Calculated properties

hexagonal TlYbSe2 (P6_3/mmc, hexagonal), on the lattice of CsYbSe2 by r2SCAN meta-GGA → effective mass of electrons 1.05 m_0
monoclinic C8H18N2O4 (C2/m, monoclinic), at 4.5 GPa by HSE06+D3(BJ) (remark: without LO-TO splitting) → highest phonon wavenumber at q = 0 (without LO–TO splitting) 3220 1/cm
Cl (Cmce), at 3 GPa by DFT-LDA (remark: without LO-TO splitting) → highest phonon wavenumber at q = 0 (without LO–TO splitting) 437 1/cm; vs measured: Cl (Cmce) at ambient pressure: highest zone-centre phonon = 540 cm⁻¹ (15 K, Raman spectroscopy)
In3Ga2As3Sb2 (Imm2), -1.5% uniaxial strain along [010] by r2SCAN meta-GGA → a 4.325 Å, b-axis lattice constant 4.274 Å, cell parameter along the c axis 30.78 Å, ρ_calc 5.558 g/cm³, mean nearest-neighbour (NN) spacing 2.608 Å, shortest center-to-vertex distance in the Ga coordination polyhedron 2.513 Å
GaPO4 (P6222) by r2SCAN meta-GGA → effective mass of electrons 0.50 m_0
orthorhombic SnC6Si (Amm2, orthorhombic), +2% uniaxial strain along [010] by r2SCAN+rVV10 → n(193 nm) 1.085, optical extinction coefficient at a wavelength of 193 nm 0.932
Sr3Ga2Cu2O5Se2 (I4/mmm), +1% uniaxial strain along [100] by BEEF-vdW → E(ε) − E(0) 0.324 meV atom⁻¹, uniaxial tensile stress (negative in compression) 0.743 GPa
orthorhombic Pb3Ni2O5 (Cmmm, orthorhombic) by r2SCAN+rVV10 → formation energy per atom -1.03 eV atom⁻¹
tetragonal CsCuCoS2 (I-4m2, tetragonal), +4.5% uniaxial strain along [001] by r2SCAN meta-GGA → N(E) within ~0.2 eV of E_F 0.678 states/eV per atom, DOS spin polarization near E_F -99.62 %, largest on-site spin moment 2.223 μB
monoclinic Ga4TiO8 (C2/m, monoclinic) by r2SCAN meta-GGA → median of the optical transition energies 8.466 eV
ZrFeGa5 (P4/mmm) by r2SCAN meta-GGA → optical reflectivity at a wavelength of 589 nm 45.89 %, n(589 nm) 3.901, optical extinction coefficient at a wavelength of 589 nm 2.195, n(193 nm) 1.516, optical extinction coefficient at a wavelength of 193 nm 2.908
tetragonal Co4RuSi5 (P4/m, tetragonal) by HSE06 hybrid DFT → V/N 10.7 Å^3/atom